Calculated properties

DFT (PBEsol) predicts that Zn2Si2Bi3Sb in P1, no. 1 has an a-axis length of 6.178 Å, a cell length b of 6.222 Å, a c-axis length of 7.484 Å, a density of 6.641 g/cm³, a mean NN distance of 2.634 Å and a Sb–neighbour distance averaged over the 4 closest atoms of 2.604 Å. rVV10 gives PbSnS2 in P3m1 an a-axis length of 4.087 Å and a c-axis length of 7.660 Å. DFT (r2SCAN) gives Sc4In3N7 in Imm2 an a-axis length of 3.237 Å, a cell length b of 4.584 Å and a c-axis length of 22.51 Å. In the lab, Sr2InNbO6 (P21/c) shows a = 5.733, b = 5.748 Å (X-ray powder diffraction, on the paper's own axes). hybrid DFT (HSE06) predicts that double perovskite Sr2InNbO6 in P2_1/c, no. 14 has an a-axis length of 5.719 Å, a cell length b of 5.759 Å, a c-axis length of 9.909 Å, a density of 5.962 g/cm³, a mean NN distance of 2.104 Å and a conventional-cell β of 125.2 °. DFT (r2SCAN) gives Pt_Cu in CoAu2CuSn4 in P2/m, no. 10 (1 out of 4) an a-axis length of 5.319 Å, a cell length b of 4.167 Å, a c-axis length of 7.227 Å, a doped-site bond distance d_avg, averaged over the 8 nearest neighbours of 2.734 Å and a change in cell volume per atom of 0.723 %. DFT (PBEsol) predicts that Sn_Si in Fe4IrCoSi2 in P-4m2, no. 115 (1 out of 8) has an a-axis length of 4.014 Å, a c-axis length of 5.721 Å, a doped-site bond distance d_avg, averaged over the 14 nearest neighbours of 2.688 Å and a change in cell volume per atom of 2.480 %. rVV10 predicts that In2Sb2Se3Te3 in P1 has an a-axis length of 4.209 Å, a cell length b of 7.325 Å, a c-axis length of 10.13 Å, a density of 5.988 g/cm³, a mean NN distance of 2.898 Å and a mean layer spacing of 9.830 Å. DFT (r2SCAN) gives Zr2Si2TeSe in P4mm an a-axis length of 3.631 Å and a c-axis length of 9.512 Å. hybrid DFT (HSE06) gives Si_N (site 2 of 2) in orthorhombic MgGeN2 (1 out of 16) an a-axis length of 5.642 Å, a cell length b of 6.680 Å, a c-axis length of 5.227 Å, a doped-site bond distance d_avg, averaged over the 4 nearest neighbours of 2.373 Å and a change in cell volume per atom of 5.251 %. DFT (PBEsol) predicts that I_S (site 2 of 2) in MgZnS2 in Pna2_1, no. 33 (1 out of 16) has an a-axis length of 6.845 Å, a cell length b of 7.915 Å, a c-axis length of 6.423 Å, a doped-site bond distance d_avg, averaged over the 4 nearest neighbours of 2.851 Å and a change in cell volume per atom of 4.232 %. Experimentally, Na3TeH (Pm-3m) has a = 4.763 Å (cubic antiperovskite, 300 K, synchrotron powder XRD). DFT (PBEsol) gives Na3TeH in Pm-3m, no. 221 an a-axis length of 4.706 Å, a density of 3.148 g/cm³, a mean NN distance of 2.548 Å and a Te–neighbour distance averaged over the 12 closest atoms of 3.328 Å. DFT (r2SCAN) gives Au4CuGa in Cmmm, no. 65 an a-axis length of 4.202 Å, a cell length b of 10.94 Å, a c-axis length of 4.207 Å, a density of 15.82 g/cm³, a mean NN distance of 2.695 Å and a separation of the closest pair of atoms of 2.692 Å.